Computed values

AM05 predicts that SrCaAlNbO6 [F-43m] has a directional harmonic mean hole mass ⟨1/mh*⟩⁻¹ of 1.137 m_0, a Hill shear modulus of 109.1 GPa, a Young's modulus E in the Hill approximation of 272.1 GPa, an ω_max(Γ) of the simulation cell of 858.9 1/cm, a νH of 0.247 and a longitudinal wave speed cL in a polycrystal of 8.094 km/s.

mBEEF predicts that tetragonal ZrCuAg [I4mm] has a ΔEf of -0.11 eV/atom.

r²SCAN predicts that ilmenite-type MgSnO₃ has a V/N of 11.3 Å³ per atom.

HSE06 predicts that orthorhombic HgCd₄Se₄Te [Imm2] (same cell size and shape as HgZn₄Se₄Te) has a lowest zone-center optical phonon frequency (negative if imaginary) of -32.55 1/cm.

PET-OMAD-S (machine-learned potential) gives trigonal Mg₆IrCu₂ [P3̄m1] a c44 of 13.34 GPa, a νH of 0.366, a longitudinal wave speed cL in a polycrystal of 4.125 km/s, a vt (polycrystal) of 1.898 km/s and a ΘD (elastic) of 247.8 K.

MACE-MPA-0 (machine-learned potential) predicts that triclinic CaMgTl₂Br₃Cl₃ [P1] has a bulk modulus of 23 GPa.

r²SCAN predicts that Lu2TeS [R3m] has a ΔEf of -1.74 eV/atom.

PBEsol predicts that trigonal PdAuSn₂ [P3̄m1] has a density of electronic states g(E) within roughly 0.2 eV on either side of the Fermi level of 0.354 states/eV per atom, a ħω_p (directional average) of 6.895 eV, an ωp (basal plane) of 7.218 eV, a c-axis unscreened plasma energy of 6.200 eV, a product of resistivity and electron mean free path, averaged over directions of 11.29 10⁻¹⁶ Ω m² and a ρλ figure of merit for basal-plane transport of 10.69 10⁻¹⁶ Ω m².

PBEsol predicts that orthorhombic BaTiMnAs₂O [Pmmm] (remark: without LO-TO splitting) has an ω_max(Γ) of 487 1/cm.

LDA gives trigonal CdP₂ [P3̄m1] (remark: doubtful: it relaxed to a cell whose proportions differ from the given one's by over 8%) a ΔEf of 0.12 eV/atom.

PET-OMAD-S+D3(BJ) (machine-learned potential) predicts that trigonal KNaZn₂P₂ [P3̄m1] has a lowest zone-center optical phonon frequency (negative if imaginary) of 71.71 1/cm, a lattice thermal conductivity (κxx + κyy + κzz)/3 at 300 K of 3.601 W/mK, a 300 K lattice thermal conductivity (LTC) transverse to the c axis of 4.755 W/mK, a c-axis phonon thermal conductivity κph at T = 300 K of 1.293 W/mK and a mean κ_lat of the monoisotopic crystal at T = 300 K of 3.664 W/mK.

PET-OMat-S (machine-learned potential) gives rhombohedral LaCoCu₂ [R3m] a V/N of 18.2 Å³ per atom.

r²SCAN predicts that hexagonal Mg₃La₃Zn₂Al [P6̄2m] has a theoretical bandgap energy of 0.00 eV.

SevenNet-0 (machine-learned potential) predicts that rhombohedral Cd₂Fe₃Si [R3̄m] ((0001)-plane biaxial strain: +2.4%) (remark: without LO-TO splitting) has an ω_max(Γ) of 390 1/cm.

r2SCAN+rVV10 gives trigonal PbGe₂SeTe₂ [P3m1] (remark: without LO-TO splitting) an ω_max(Γ) of 179 1/cm.

r2SCAN+D3(BJ) gives orthorhombic KTe [Pbam] (-2.4% (001) biaxial strain, out-of-plane dimension fixed) an elastic strain energy of 5.635 meV atom⁻¹ and a mean in-plane normal stress in the tension-positive convention of -1.154 GPa.

LDA gives tetragonal TaRu₂Al [I4̄m2] a density of electronic states g(E) within roughly 0.2 eV on either side of the Fermi level of 0.524 states/eV per atom and an average Fermi velocity of 4.239 10⁵ m/s.

r²SCAN gives orthorhombic Ta₃MoSi₂ [Fmm2] a V/N of 15.6 Å³ per atom.

r2SCAN+D3(BJ)-ATM gives monoclinic YScO₄ [Cm] ((010)-plane biaxial strain: +2%) a theoretical Eg^dir of 3.969 eV.

Stillinger-Weber (force field) predicts that wurtzite CdS (-2.25% [11̄00] uniaxial strain) has a V/N of 24.5 Å³ per atom. In the lab, unstrained CdS (P63mc) shows a volume of 25.12 Å³/atom (diffraction).

PBEsol+SOC gives monoclinic MgPt₂Ni [C2/m] a theoretical bandgap energy of 0.00 eV.

r²SCAN predicts that rhombohedral InAl₃AsSb₃ [R3m] (same cell size and shape as InAl₃PSb₃) has an average nearest-neighbor distance ⟨dNN⟩ of 2.572 Å and a mean distance d_avg of the 4 nearest atoms from the As site of 2.537 Å.

optB88-vdW gives Rb2CaMgSb2 [P-4m2] a conduction-band effective mass of 0.15 m_0.

PBEsol predicts that orthorhombic SrIn₂O₄ [Pnma] has a lowest zone-center optical phonon frequency (negative if imaginary) of 68.95 1/cm.

PBEsol predicts that zircon (ZrSiO₄) ((110)-plane biaxial strain: +4.5%) has a V/N of 11.3 Å³ per atom. When unstrained ZrSiO4 (I41/amd) is measured, the volume is 10.95 Å³/atom (diffraction).

r²SCAN gives hexagonal ZnAl₃ [P6̄m2] a lowest zone-center optical phonon frequency (negative if imaginary) of 57.71 1/cm.

PBEsol predicts that orthorhombic Cs₂GeP₂ [Ibam] has a static relative permittivity of 11.1.

PBE0 predicts that SbScSe2Te [Cm] has a theoretical bandgap energy of 1.71 eV.

PET-OMAD-S (machine-learned potential) predicts that KSnSb [P3m1] has a ΔEf of -0.33 eV/atom.

PBEsol predicts that cubic MnPd₂In [Fm3̄m] (+1.5% (001) biaxial strain, out-of-plane dimension fixed) (remark: without LO-TO splitting) has an ω_max(Γ) of 177 1/cm.

r²SCAN gives rhombohedral ordered Al₀.₅Ga₀.₅N [R3m] ((0001)-plane biaxial strain: +0.8%) a lowest zone-center optical phonon frequency (negative if imaginary) of 118.5 1/cm, a relative permittivity εr (electronic contribution, averaged over directions) of 4.841, a n∞ (orientational average) of 2.200 and a refractive index difference ne − no of -0.020. In experiments on Al0.5Ga0.5N (alloy, P63mc), the electronic permittivity is 4.4 (film, in the basal plane, infrared ellipsometry).

PET-OMat-S (machine-learned potential) gives rhombohedral ZnAlPTe [R3m] a Hill shear modulus of 30.25 GPa, a Young's modulus E in the Hill approximation of 77.61 GPa, a c11 of 108.3 GPa, a c12 of 37.60 GPa, a c13 of 31.60 GPa and a c33 of 118.0 GPa.